Computed values

At the isotropic Eliashberg theory in r2SCAN level, ZrNb2C3 [I4/mmm] (spin-orbit: if heavy) shows a superconducting temperature by isotropic Eliashberg theory of 14.3 K. According to isotropic Eliashberg theory in PBEsol, ZrNb7 [#229] has a superconducting temperature by isotropic Eliashberg theory of 16.7 K. At the Eliashberg theory (on r2SCAN's linear response, with PBEsol's spin-orbit correction) level, Mo4ReSi3 [#140] (spin-orbit: if heavy) shows a superconducting temperature by isotropic Eliashberg theory of 6.4 K, a superconducting temperature by anisotropic Eliashberg theory in r2SCAN, with any correction for spin-orbit coupling of 6.8 K, an electron-phonon coupling λ of 0.73, a logarithmic mean energy of the phonons that couple in r2SCAN, with any correction for spin-orbit coupling of 19.5 meV, a Sommerfeld coefficient γ in r2SCAN, with any correction for spin-orbit coupling of 21.75 mJ/(mol K²) and a London penetration depth without defects in r2SCAN, with any correction for spin-orbit coupling of 83 nm. According to isotropic Eliashberg theory in r2SCAN, VMo7 [#123] has a superconducting temperature by isotropic Eliashberg theory of 0.0 K. At the isotropic Eliashberg theory in r2SCAN level, NiCuSi4 [#123] (spin-orbit: if heavy) shows a superconducting temperature by isotropic Eliashberg theory of 2.3 K. At the isotropic Eliashberg theory in r2SCAN level, Nb3Se2 [#139] shows a superconducting temperature by isotropic Eliashberg theory of 0.3 K. According to isotropic Eliashberg theory in r2SCAN, Sc4InSe6 [#63] has a superconducting temperature by isotropic Eliashberg theory of 0.0 K. At the isotropic Eliashberg theory in r2SCAN level, ScMo2C2H [#44] (spin-orbit: if heavy) shows a superconducting temperature by isotropic Eliashberg theory of 9.3 K. At the isotropic Eliashberg theory in r2SCAN level, In3S4 [#227] shows a superconducting temperature by isotropic Eliashberg theory of 12.4 K. At the isotropic Eliashberg theory in r2SCAN level, Ti4O7 [#12] (spin-orbit: if heavy) shows a superconducting temperature by isotropic Eliashberg theory of 1.4 K. At the isotropic Eliashberg theory in r2SCAN level, Ca3YCuSi7 [#187] (spin-orbit: if heavy) shows a superconducting temperature by isotropic Eliashberg theory of 5.1 K. According to isotropic Eliashberg theory in r2SCAN, Zr5Al3 [#164] (spin-orbit: if heavy) has a superconducting temperature by isotropic Eliashberg theory of 1.8 K. According to Eliashberg theory (on r2SCAN's linear response, with PBEsol's spin-orbit correction), InSnTe2 [#123] (spin-orbit: if heavy) has a superconducting temperature by isotropic Eliashberg theory of 4.4 K, a superconducting temperature by anisotropic Eliashberg theory in r2SCAN, with any correction for spin-orbit coupling of 4.6 K, an electron-phonon coupling λ of 0.89, a logarithmic mean energy of the phonons that couple in r2SCAN, with any correction for spin-orbit coupling of 8.0 meV, a Sommerfeld coefficient γ in r2SCAN, with any correction for spin-orbit coupling of 7.55 mJ/(mol K²) and a London penetration depth without defects in r2SCAN, with any correction for spin-orbit coupling of 68 nm. Experiment gives Sn0.5In0.5Te (alloy, Fm-3m) an electron–phonon coupling constant of 0.7542 (doped, by McMillan's formula, McMillan formula from Tc and calorimetric Debye temperature). According to Eliashberg theory (on r2SCAN's linear response, with PBEsol's spin-orbit correction), Sn6SbAs7 [#148] (spin-orbit: if heavy) has a superconducting temperature by isotropic Eliashberg theory of 4.8 K, a superconducting temperature by anisotropic Eliashberg theory in r2SCAN, with any correction for spin-orbit coupling of 4.8 K, an electron-phonon coupling λ of 0.81, a logarithmic mean energy of the phonons that couple in r2SCAN, with any correction for spin-orbit coupling of 11.1 meV, a Sommerfeld coefficient γ in r2SCAN, with any correction for spin-orbit coupling of 20.55 mJ/(mol K²) and a London penetration depth without defects in r2SCAN, with any correction for spin-orbit coupling of 35 nm. According to Eliashberg theory (on r2SCAN's linear response, with PBEsol's spin-orbit correction), HfTi4N5 [I4/m] (spin-orbit: if heavy) has a superconducting temperature by isotropic Eliashberg theory of 13.5 K, a superconducting temperature by anisotropic Eliashberg theory in r2SCAN, with any correction for spin-orbit coupling of 14.0 K, an electron-phonon coupling λ of 0.83, a logarithmic mean energy of the phonons that couple in r2SCAN, with any correction for spin-orbit coupling of 29.8 meV, a Sommerfeld coefficient γ in r2SCAN, with any correction for spin-orbit coupling of 18.49 mJ/(mol K²) and a London penetration depth without defects in r2SCAN, with any correction for spin-orbit coupling of 38 nm. According to Eliashberg theory (on r2SCAN's linear response, with PBEsol's spin-orbit correction), hexagonal Laves phase Mg2Ir3Si (spin-orbit: if heavy) has a superconducting temperature by isotropic Eliashberg theory of 11.0 K, a superconducting temperature by anisotropic Eliashberg theory in r2SCAN, with any correction for spin-orbit coupling of 11.5 K, an electron-phonon coupling λ of 1.58, a logarithmic mean energy of the phonons that couple in r2SCAN, with any correction for spin-orbit coupling of 8.1 meV, a Sommerfeld coefficient γ in r2SCAN, with any correction for spin-orbit coupling of 24.10 mJ/(mol K²) and a London penetration depth without defects in r2SCAN, with any correction for spin-orbit coupling of 118 nm. According to isotropic Eliashberg theory in r2SCAN, Nb4C3O2 [C2/m] has a superconducting temperature by isotropic Eliashberg theory of 4.2 K. According to isotropic Eliashberg theory in r2SCAN, SrCa3Si8 [#164] has a superconducting temperature by isotropic Eliashberg theory of 0.0 K. According to isotropic Eliashberg theory in r2SCAN, LiCu [#166] (spin-orbit: if heavy) has a superconducting temperature by isotropic Eliashberg theory of 0.3 K. According to isotropic Eliashberg theory in r2SCAN, Pd2GeAs [#31] has a superconducting temperature by isotropic Eliashberg theory of 1.6 K. According to Eliashberg theory (on r2SCAN's linear response, with PBEsol's spin-orbit correction), Hf2ZrTa4Nb8 [I4/m] (spin-orbit: if heavy) has a superconducting temperature by isotropic Eliashberg theory of 13.7 K, a superconducting temperature by anisotropic Eliashberg theory in r2SCAN, with any correction for spin-orbit coupling of 14.2 K, an electron-phonon coupling λ of 1.34, a logarithmic mean energy of the phonons that couple in r2SCAN, with any correction for spin-orbit coupling of 12.3 meV, a Sommerfeld coefficient γ in r2SCAN, with any correction for spin-orbit coupling of 113.57 mJ/(mol K²) and a London penetration depth without defects in r2SCAN, with any correction for spin-orbit coupling of 82 nm. At the isotropic Eliashberg theory in r2SCAN level, Nb8CuCd [#99] (spin-orbit: if heavy) shows a superconducting temperature by isotropic Eliashberg theory of 7.1 K. At the isotropic Eliashberg theory in r2SCAN level, Ti4N3Cl2 [#164] (spin-orbit: if heavy) shows a superconducting temperature by isotropic Eliashberg theory of 4.6 K. According to Eliashberg theory (on r2SCAN's linear response, with PBEsol's spin-orbit correction), Pt3Te2 [#12] (spin-orbit: if heavy) has a superconducting temperature by isotropic Eliashberg theory of 0.0 K, a superconducting temperature by anisotropic Eliashberg theory in r2SCAN, with any correction for spin-orbit coupling of 0.1 K, an electron-phonon coupling λ of 0.37, a logarithmic mean energy of the phonons that couple in r2SCAN, with any correction for spin-orbit coupling of 8.3 meV, a Sommerfeld coefficient γ in r2SCAN, with any correction for spin-orbit coupling of 6.33 mJ/(mol K²) and a product of λ and the phonons' mean square energy in r2SCAN, with any correction for spin-orbit coupling of 46 meV².